First-principles data

hexagonal antimony (No. 194)
functional: r2SCAN
density of states N(E) averaged over approximately E_F ± 0.2 eV: 0.654 states/eV per atom
mean Fermi speed: 11.38 10⁵ m/s

perovskite-type Rh3YB
functional: PBEsol
density of states N(E) averaged over approximately E_F ± 0.2 eV: 0.683 states/eV per atom
VRH shear modulus G: 97.04 GPa
E_VRH: 251.1 GPa
elastic stiffness c11: 384.3 GPa
elastic stiffness c12: 112.2 GPa
elastic stiffness c44: 77.19 GPa

orthorhombic BiAu3 (No. 59)
functional: PBE
density of states N(E) averaged over approximately E_F ± 0.2 eV: 0.407 states/eV per atom

tetragonal Ir2GdKSe6 (No. 123), cell parameters taken from KGdIr2S6
functional: PBE
density of states N(E) averaged over approximately E_F ± 0.2 eV: 0.602 states/eV per atom
spin polarization around the Fermi energy: -1.85 %

monoclinic TaBiS2Se2 (No. 8)
functional: PBE
density of states N(E) averaged over approximately E_F ± 0.2 eV: 0.270 states/eV per atom

GaAlO3 (Pm-3m), on the lattice of ScAlO3
functional: PW91
density of states N(E) averaged over approximately E_F ± 0.2 eV: 0.383 states/eV per atom

monoclinic Ni3PdGeSi3 (No. 6), -0.75% biaxial strain parallel to (100)
functional: PBE
density of states N(E) averaged over approximately E_F ± 0.2 eV: 0.294 states/eV per atom
elastic strain energy: 1.112 meV per atom
mean in-plane stress σ_∥ (positive = tensile): -1.674 GPa

orthorhombic Co3Pd2RuSi3 (No. 38)
functional: LDA (VWN)
density of states N(E) averaged over approximately E_F ± 0.2 eV: 1.004 states/eV per atom
highest spin moment of any atom: 0.002 μ_B

TaHf2VC2 (Cm), on the lattice of TaNb2VC2
functional: PBE
density of states N(E) averaged over approximately E_F ± 0.2 eV: 0.905 states/eV per atom

LaAu2Si2 (I4/mmm), -1% biaxial strain in the (001) plane
functional: r2SCAN
density of states N(E) averaged over approximately E_F ± 0.2 eV: 0.252 states/eV per atom
elastic strain energy: 2.038 meV per atom
mean in-plane stress σ_∥ (positive = tensile): -1.722 GPa

tetragonal Mn2NdSi2 (No. 139), +1.5% strain applied along the [110] axis
functional: PBEsol
density of states N(E) averaged over approximately E_F ± 0.2 eV: 1.565 states/eV per atom
spin polarization around the Fermi energy: 53.27 %
highest spin moment of any atom: 2.865 μ_B
elastic strain energy: 2.005 meV per atom
uniaxial stress (tension positive): 2.942 GPa
experiment: unstrained Mn2NdSi2 (I4/mmm): ordered moment 2.83 μB (for Nd, 1.6 K, neutron diffraction)

orthorhombic AgCa (No. 63), -0.5% biaxial strain parallel to (001)
functional: LDA
density of states N(E) averaged over approximately E_F ± 0.2 eV: 0.569 states/eV per atom
mean Fermi speed: 5.645 10⁵ m/s